Within r2SCAN meta-GGA, BiO2 (C2/c, monoclinic) ((100) biaxial strain, ε = -1.5%) is found to have a cell volume per atom of 14.0 Å³/atom. In experiments on unstrained BiO2 (C2/c), the volume is 13.98 Å³/atom (diffraction).

Within DFT-LDA, W (I4/mmm, tetragonal) is found to have a cell volume per atom of 15.7 Å³/atom. When W (Im-3m) is measured, the volume is 15.85 Å³/atom (298 K, diffraction).

Within r2SCAN meta-GGA, LaInCuTeSe2 (Pm, monoclinic) is found to have a density of states within about 0.4 eV of the Fermi energy of 0.395 states/eV per atom.

SiH3Br (Cmc21, orthorhombic) was studied in r2SCAN+D3(BJ), where its cell volume per atom equals 17.2 Å³/atom.

Within EV93, Fe2Pd5 (C2/c, monoclinic) (under uniaxial strain of -2.4% in the [010] direction) is found to have a calculated band gap Eg of 0.00 eV.

Within HSE06 hybrid DFT, Ba2Mg2Sb3 (C2/m, monoclinic) (under uniaxial strain of -0.5% in the [001] direction) is found to have an a of 18.21 Å, a b-axis lattice constant of 4.835 Å, a cell length c of 13.44 Å, a theoretical density of 4.778 g/cm3, an average nearest-neighbor distance of 3.048 Å and a shortest bond length from Mg to its first coordination sphere of 2.828 Å.

Sr2MgBN3 (P4/mmm, tetragonal) was studied in HSE06 hybrid DFT, where its calculated band gap Eg equals 1.36 eV.

CrGaB2O6 (R-3, rhombohedral) (under uniaxial strain of +2.25% in the [0001] direction) was studied in DFT (PBEsol), where its total magnetic moment per atom equals 0.30 μB/atom.

Within r2SCAN meta-GGA, MgNb2O6 (P-31m, trigonal) (lattice fixed to that of MgV2O6) (remark: doubtful: two programs disagree under PBEsol) is found to have a hole eff. mass (directional harmonic avg.) of 1.536 m_e.

Within mBJ, wolframite-type InVO4 ((100) biaxial strain, ε = +1%) is found to have a hole eff. mass (directional harmonic avg.) of 1.615 m_e.

SnPd2SbBi2 (Cm, monoclinic) was studied in rev-vdW-DF2 (remark: doubtful: it includes the strain energy of another functional's geometry), where its heat of formation equals -0.17 eV/atom.

WNi5Al4 (P4/mmm, tetragonal) was studied in HSE06 hybrid DFT, where its density of states within about 0.2 eV of the Fermi energy equals 0.430 states/eV per atom.

KAuCdTe2 (P2/c, monoclinic) was studied in HSE06 hybrid DFT, where its calculated minimum direct band gap equals 2.830 eV.

MgZnSSe (R3m, rhombohedral) ((10-10) biaxial strain, ε = +1%) was studied in DFT (PBEsol), where its lowest q = 0 optical phonon frequency ν_opt (minus sign if imaginary) equals 67.61 cm-1.

Within r2SCAN meta-GGA, NaCl (R3m) (-1.5% biaxial strain in the (11-20) plane) is found to have an effective mass of electrons of 0.48 m_e.

Within rVV10, Na2OsCl6 (R-3, rhombohedral) is found to have a total magnetic moment per atom of 0.22 μB/atom.

Within PET-OMat-S (machine-learned potential), Co4NiAg3 (R-3m, rhombohedral) (remark: without LO-TO splitting) is found to have a highest-frequency Γ mode without LO–TO splitting of 280 cm-1.

Ga4Al3Sb2As5 (R3m, rhombohedral) was studied in r2SCAN meta-GGA, where its theoretical density equals 4.714 g/cm3, its average nearest-neighbor distance equals 2.490 Å, its a equals 4.110 Å, its cell length c equals 70.64 Å and its mean bond length between the Sb site and its 4 nearest neighbours equals 2.603 Å.

Within r2SCAN meta-GGA, Pu2O2Se (P-3m1) is found to have a cell volume per atom of 18.7 Å³/atom.

Within PET-OMat-S (machine-learned potential), LaY2Co2B2P3 (I4/mmm) is found to have a lowest q = 0 optical phonon frequency ν_opt (minus sign if imaginary) of -28.71 cm-1.

Within SevenNet-0 (machine-learned potential), BaLa4Y4 (I4/mmm, tetragonal) is found to have a shear modulus (VRH average) of 5.35 GPa, a Hill-averaged Young's modulus of 15.05 GPa, a single-crystal elastic constant C11 of 34.41 GPa, a single-crystal elastic constant C12 of 21.38 GPa, a single-crystal elastic constant C13 of 23.81 GPa and a single-crystal elastic constant C33 of 34.83 GPa.

Within WC, Bi2S2Te (I4/mmm, tetragonal) is found to have a density of states within about 0.2 eV of the Fermi energy of 0.393 states/eV per atom.

Within PBEsol+DMFT, Ta3Ru (P4/mmm) is found to have a calculated band gap Eg of 0.00 eV.

Ti2NbCu6Al3 (P4/mmm, tetragonal) (-1.5% (001) biaxial strain, out-of-plane dimension fixed) was studied in HSE06 hybrid DFT, where its total magnetic moment per atom equals 0.20 μB/atom.